formula; symmetry; system; functional; remark; result; expt.
K2 Li4 P1 Sb1; Pmm2, no. 25; -; PBEsol; without LO-TO splitting; maximum zone-center phonon frequency (no LO-TO splitting) 450 cm-1; -
D019 MoIr3; -; -1.2% biaxial strain in the (11-20) plane; OFR2; -; calculated electronic band gap 0.00 eV; -
In2SeI4; I4/mmm; -; DD-r²SCANH; -; calculated electronic band gap 1.88 eV; -
hcp Cd; P6_3/mmc, no. 194; -2.25% uniaxial strain along [11-20]; rSCAN; -; calculated electronic band gap 0.00 eV; unstrained Cd (P63/mmc): band gap = 0 eV (a metal, no gap)
InWO4; Cmmm; -; RPA@r²SCAN; -; formation energy per atom -1.92 eV per atom; -
Mg1 Ta3; P4/mmm, no. 123; -; HSE06; -; cell volume per atom 18.7 A^3/atom; -
As1 Rh1 Ti1; F-43m, no. 216; -; r²SCAN; -; hole effective mass (harmonic mean over directions) 0.543 m_e; -
Au4 Sc1 Zn3; P4/mmm, no. 123; -; PET-OMAD-S (machine-learned potential); without LO-TO splitting; maximum zone-center phonon frequency (no LO-TO splitting) 226 cm-1; -
CsRb2KH4; P4/mmm; -4.5% biaxial strain in the (001) plane; PBEsol; -; calculated electronic band gap 1.89 eV; -
RuN2; Pnnm; +1.5% uniaxial strain along [001]; PET-OMAD-S (machine-learned potential); -; "strain-induced change in total energy 1.783 meV/atom; uniaxial stress (+ tensile, − compressive) 4.445 GPa"; -
Ge2 Se3 Te1 Y6; C2, no. 5; -; SevenNet-l3i5 (machine-learned potential); -; formation energy per atom -1.52 eV per atom; -
Al1 Ga1 N2; R-3m, no. 166; at 8 GPa; PBEsol on HSE06 bands + spin-orbit coupling; -; "electron mobility averaged over all directions at room temperature 603.2 cm²/(V s); electron mobility perpendicular to the c axis at room temperature 575.1 cm²/(V s); c-axis electron mobility μ_n (300 K) 659.2 cm²/(V s); hole mobility μ_h at room temperature (averaged over directions) 46.56 cm²/(V s); in-plane (ab) hole mobility at room temperature 46.38 cm²/(V s); μ_h,c (300 K) 46.91 cm²/(V s)"; "Al0.5Ga0.5N (alloy, P63mc): electron mobility = 74 cm²/(V s) (film, 4.4e+18 carriers per cm³, n-type, Si-In co-doped); Al0.5Ga0.5N (alloy, wurtzite, P63mc): hole mobility = 2.7 cm²/(V s) (film, 2.2e+17 carriers per cm³, p-type, Mg-doped, on AlN/sapphire template)"
O3 Sn1 Sr1; Imma, no. 74; +1.5% shear strain between [010] and [100]; PBEsol; -; "lowest zone-center optical phonon frequency (negative if imaginary) 77.33 cm-1; relative permittivity ε_r (electronic contribution, averaged over directions) 4.471; n_∞ (orientational average) 2.115"; -
Ga1 In4 N2 Sb3; R3m, no. 160; -; HSE12s; -; cell volume per atom 24.9 A^3/atom; -
TiAu3; I4/mmm; -; HISS; -; "density of states within about 0.2 eV of the Fermi energy 0.538 states/eV per atom; avg. Fermi velocity v_F 5.111 10⁵ m/s"; -
B2 Mg1 N4 Si1; I-42m, no. 121; -; r²SCAN+D3(BJ)-ATM; -; "lowest zone-center optical phonon frequency (negative if imaginary) 389.5 cm-1; relative permittivity ε_r (electronic contribution, averaged over directions) 4.594; n_∞ (orientational average) 2.143; birefringence (n_e − n_o) 0.024"; -
Cu2 Rh1 Zn4; I4/mmm, no. 139; -; PET-OMat-S (machine-learned potential); -; bulk modulus K 110 GPa; -
Mg3 S4 Te2 Zn3; P3m1, no. 156; -; r²SCAN; -; "lowest zone-center optical phonon frequency (negative if imaginary) 26.80 cm-1; Tr(κ_L)/3 at room temperature 5.591 W/m-K; phonon thermal conductivity perpendicular to the c-axis at room temperature 6.680 W/m-K; directionally averaged lattice thermal conductivity at room temperature without isotope scattering 5.777 W/m-K"; -
Ca3 Cu2; Immm, no. 71; -; PBEsol; -; "density 3.160 g cm⁻³; avg. NN distance r_NN 2.752 angstrom; lattice parameter along the a axis 4.132 angstrom; lattice constant b 6.545 angstrom; cell parameter along the c axis 9.611 angstrom; Cu-site bond length averaged over the 9 nearest neighbours 3.062 angstrom"; -
Br6 In1 K2 Tl3; C2, no. 5; -; PET-OMat-S (machine-learned potential); -; bulk modulus K 15 GPa; -
Cu5S2SeTe2; R3m; -; r²SCAN; -; "density 5.783 g cm⁻³; avg. NN distance r_NN 2.338 angstrom; lattice parameter along the a axis 3.793 angstrom; Cu-site bond length averaged over the 4 nearest neighbours 2.388 angstrom"; -
alpha-ThSi2-type LaGe2; I41/amd; +1% uniaxial strain along [001]; HSE06; without LO-TO splitting; maximum zone-center phonon frequency (no LO-TO splitting) 217 cm-1; -
Cl4 K2 Pt1; P4/mmm, no. 123; -; HSE06; -; calculated electronic band gap 3.30 eV; -
Pb2BiNbO6; C2/m; -; PBEsol; -; CBM effective mass 0.44 m_e; -
As3 Sb1 Y4; Cmmm, no. 65; -; LDA; -; density of states within about 0.2 eV of the Fermi energy 0.127 states/eV per atom; -
Be1 Cd3 Se3 Te1; R3m, no. 160; -; PBEsol; -; CBM effective mass 0.10 m_e; -
TaAgNiCu; I-4m2; -; PBEsol+DMFT; -; "highest long-lived on-site d-electron moment in the paramagnetic (PM) phase 0.139 μB; largest unscreened (instantaneous) d-shell local moment 1.033 μB; mass enhancement factor 1.147"; -
O1 Ta1; R-3m, no. 166; -; PBEsol; without LO-TO splitting; maximum zone-center phonon frequency (no LO-TO splitting) 323 cm-1; -
Br1 Cl1 Li1 Na1; Pmm2, no. 25; -; HSE06; -; cell volume per atom 27.4 A^3/atom; -
α-V2O5; Pmmn, no. 59; -; r²SCAN; -; "lattice parameter along the a axis 3.541 angstrom; density 3.386 g cm⁻³; avg. NN distance r_NN 1.687 angstrom; longest V–X distance (X = first-shell neighbor) 2.028 angstrom"; a = 11.51, c = 4.37 Å (single crystal, on the paper's own axes), density = 3.36 g/cm³ (shcherbinaite, synthetic)
Au1 Mg1 Zr2; P4mm, no. 99; -; r²SCAN; -; "basal-plane ρλ 19.51 10⁻¹⁶ Ω m²; ρλ along the c-axis 18.50 10⁻¹⁶ Ω m²"; -
YZr2N3; P-3m1; -; HSE06; doubtful: it includes the strain energy of another functional's geometry; formation energy per atom -1.85 eV per atom; -